Calculated properties

KCdAs in P4/nmm was studied in GW (G₀W₀@HSE06), where its calculated smallest direct gap equals 1.012 eV.

trigonal Ca2SnSe3 in P-3m1 was studied in HSE06, where its calculated smallest direct gap equals 1.877 eV and its hole mass (harmonic mean over directions) equals 0.394 m_e.

Within HSE06, Sr4GeTe5 in I4/mmm (on the lattice of Sr4SnTe5) is found to have a calculated smallest direct gap of 1.633 eV.

Within HSE06+D3, trigonal ZrAs2O6F2 in P-3m1 (under 4 GPa) is found to have a calculated smallest direct gap of 5.702 eV.

tetragonal Si4C3Ge in I-42m (uniaxial [110] strain of +1%, laterally clamped) was studied in HSE06, where its calculated smallest direct gap equals 0.765 eV, its energy relative to the unstrained cell equals 1.459 meV/atom and its uniaxial stress, positive in tension equals 3.776 GPa.

In experiments on MgSiN2 (Pna21), the smallest direct gap is 6.35 eV (film, optical transmittance). Within HSE06, MgSiN2 in R3m is found to have a calculated smallest direct gap of 2.935 eV.

Within GW (G₀W₀@PBEsol), tetragonal Cu3PS4 in I-42m is found to have a calculated smallest direct gap of 1.723 eV.

Within HSE06, rhombohedral LiYSe2 in R-3m (keeping the LiYS2 lattice) is found to have a calculated smallest direct gap of 3.266 eV.

orthorhombic BaSnO2 in Pmmn (keeping the SrSnO2 lattice) was studied in LDA, where its calculated smallest direct gap equals 1.314 eV.

trigonal RbSrTlCl6 in P312 (keeping the CsSrTlCl6 lattice) was studied in r2SCAN, where its calculated smallest direct gap equals 3.011 eV.

Experimentally, CuGaSe2 (chalcopyrite, I-42d) has a band gap of 1.73 eV (low temperature). CuAu-type CuGaSe2 was studied in HSE06, where its calculated smallest direct gap equals 0.980 eV.

inverse perovskite Ca3SnO ((111)-plane biaxial strain: +0.75%) was studied in B1WC, where its calculated smallest direct gap equals 0.596 eV, its energy relative to the unstrained cell equals 0.918 meV/atom and its mean in-plane stress, positive in tension equals 1.122 GPa.